Calculated properties

1. InCu3 (space group Pmmn): DFT-r2SCAN spin polarization P of the electric current (P < 0 for minority spin) 0.00 %, ωp,min over all directions 7.74 eV, max. eigenvalue of the ωp tensor 8.70 eV, product of bulk resistivity and electron mean free path 8.1 10⁻¹⁶ Ω m², minimum ρλ over the transport axes 7.6 10⁻¹⁶ Ω m², resistivity scaling figure of merit ρ0 × λ (worst axis) 8.8 10⁻¹⁶ Ω m²
2. V2TaC (space group Cmcm): the bands' velocities (r²SCAN, with PBEsol's spin-orbit correction) Drude plasma frequency calculated with r2SCAN 3.90 eV
3. Co3Y2 (space group Cmce), no spin: r²SCAN+rVV10 ρ 7.04 g/cm^3, E_coh 4.66 eV per atom, DOS at the Fermi level 1.263 per eV per atom
4. RuLi3O4 (space group P2/c): DFT-r2SCAN formation enthalpy -1.8 eV per atom
5. spinel magnesium chromite: r²SCAN+U incompressibility 187 GPa [experiment: bulk modulus 182.5 GPa (normal spinel, literature compression study)]
6. Re2C (space group P63/mmc), (10-11) facet: DFT-r2SCAN work function 5.1 eV
7. LiN2 (space group P63/mmc): rev-vdW-DF2 volume 10 Å^3/atom
8. Mn3ReAs4 (space group Pm): DFT-r2SCAN formation enthalpy -0.3 eV per atom
9. GaPtCe2 (space group Amm2): DFT-r2SCAN formation enthalpy -0.9 eV per atom
10. InPr4Te3 (space group Pm-3m): r²SCAN+rVV10 (remark: 4f moments left out) total magnetic moment per atom 0.0 μ_B/atom
11. InSe3 (space group P2/c): DFT-HSE06 total magnetic moment per atom 0.0 μ_B/atom
12. BiSn4Ba3 (space group Cmc21): r²SCAN+rVV10 shear elastic modulus 19 GPa, Young's modulus E 48 GPa
13. Al2GeSe (space group I-42d), temperature: 300, mass of: Al, mass: 7.0: Boltzmann equation in r²SCAN, with Al's mass set to 7 directionally averaged κL at 300 K from the r2SCAN phonon BTE with one element's mass altered 35.25 W/mK, lattice thermal conductivity along the most conductive direction at 300 K (BTE, r2SCAN, atomic mass of one element changed) 36.77 W/mK, κ_lat along the lowest-conductivity axis (T = 300 K, BTE, r²SCAN, mass of one atomic species changed) 32.22 W/mK, r2SCAN-BTE phonon thermal conductivity anisotropy factor (highest/lowest direction) at 300 K after changing the atomic mass of one element 1.14, κ_lat (avg., isotopically pure, 300 K, r2SCAN-BTE, mass of one element modified) 44.80 W/mK, average phonon linewidth-to-frequency ratio at 300 K from the r2SCAN Boltzmann transport equation with the mass of one element modified 0.72 %
14. Nb16Ba3O23 (space group Cmmm): r²SCAN, from the Fermi surface ⟨ħω_p⟩ 2.08 eV
15. Pd5V4 (space group I4/mmm): DFT-r2SCAN ρ 9.40 g/cm^3, energy above the convex hull of competing phases 42 meV per atom, E_coh 4.59 eV per atom, DOS at the Fermi level 0.64 per eV per atom
16. ZnCaBaP2 (space group Cmc21): Boltzmann equation in r²SCAN+rVV10 off-diagonal share of the lattice thermal conductivity at 300 K from r2SCAN Boltzmann transport 4.39 %, highest-to-lowest directional ratio of lattice thermal conductivity κl at 300 K obtained by solving the BTE with r2SCAN force constants 1.76, 300 K lattice thermal conductivity (LTC) in the lowest-κ direction from r2SCAN Boltzmann transport calculations 2.20 W/mK, r2SCAN Boltzmann-equation mean phonon linewidth relative to frequency at 300 K 2.08 %, κl,avg (300 K, phonon BTE, r2SCAN) 2.88 W/mK, r²SCAN+rVV10 κl,avg at T = 300 K and grain size d = 50 nm 1.6 W/mK
17. Bi2Mg2Sr (space group P-3m1), temperature: 300: DFT-HSE06 phonon thermal conductivity in the direction of highest conductivity at 300 K from HSE06 Boltzmann transport calculations 4.72 W/mK, directionally averaged lattice thermal conductivity κL of the isotopically pure crystal at 300 K from the HSE06 phonon BTE 4.69 W/mK, fraction of the scattering of heat-carrying phonons arising from four-phonon (4ph) processes in an HSE06 Boltzmann transport calculation at 300 K 12.7 %, mean free path above which phonons carry half of the heat at 300 K (Boltzmann transport, HSE06) 33.6 nm, lattice thermal conductivity κa at 300 K (Boltzmann transport, HSE06 hybrid functional) 4.72 W/mK, b-axis lattice thermal conductivity at 300 K (HSE06, phonon BTE) 4.72 W/mK
18. Cd2ZnS3 (space group Imm2): PBEsol, with the gap widened to HSE06's high-frequency dielectric constant with the band gap corrected to the HSE06 value 5.3, static relative permittivity εr with the bandgap opened to match HSE06 9.0
19. MgPr2GeO6 (space group P21/c), temperature: 300, grain: 20: DFT-r2SCAN κL,c(300 K) from DFT (r2SCAN) + phonon BTE 5.39 W/mK
20. LaBa4O5 (space group I4): DFT-r2SCAN incompressibility 75 GPa
21. gamma-lithium thiophosphate: r²SCAN+rVV10 maximum M2 (longitudinal acoustic mode) 8.15 10⁻¹⁵ s³/kg, max. Brillouin FOM (n⁷p²/ρv) 367 10⁻⁹ m² s/kg, pressure derivative of the average refractive index (dn/dP) 17.48 10⁻³ per GPa, max. stress optical coefficient (SOC) 7.10 per TPa
22. Hf3Pd5 (space group P4/mmm): r²SCAN+rVV10 formation enthalpy -0.8 eV per atom
23. In2Rh3S2 (space group R-3m): DFT-r2SCAN formation enthalpy -0.6 eV per atom
24. ZrHf5N5 (space group C2/m): DFT-r2SCAN shear elastic modulus 141 GPa, Young's modulus E 356 GPa
25. CsZr2(AsO4)3 (space group R-3c): DFT-HSE06 formation enthalpy -2.2 eV per atom
26. Sc2PbTe4 (space group C2/m): DFT-r2SCAN formation enthalpy -1.1 eV per atom
27. FeGe3 (space group P-1), (10-2) facet: DFT-r2SCAN surface energy σ 0.7 J m-2
28. CuCd2BSe4 (space group I-4), temperature: 300: DFT-r2SCAN κL,c(300 K) from DFT (r2SCAN) + phonon BTE 2.47 W/mK
29. Ta2Se (space group P4/nmm): isotropic Eliashberg theory in PBEsol, with spin-orbit coupling superconducting transition temperature from isotropic Eliashberg theory including spin-orbit coupling 4.0 K
30. spinel MgRh2O4 (space group Fd-3m): DFT-r2SCAN largest principal value of the r2SCAN BTE lattice thermal conductivity tensor at 300 K 55.92 W/mK, relative increase in r²SCAN κ_lat at T = 300 K on removing phonon-isotope scattering 0.52 %
31. Sn3Se4 (space group Pbam), temperature: 300: Boltzmann equation in r²SCAN+rVV10 r2SCAN Boltzmann-equation mean phonon linewidth relative to frequency at 300 K 3.53 %, off-diagonal share of the lattice thermal conductivity at 300 K from r2SCAN Boltzmann transport 13.77 %
32. LaNi4P3 (space group P4/mmm): DFT-PBEsol volume 14 Å^3/atom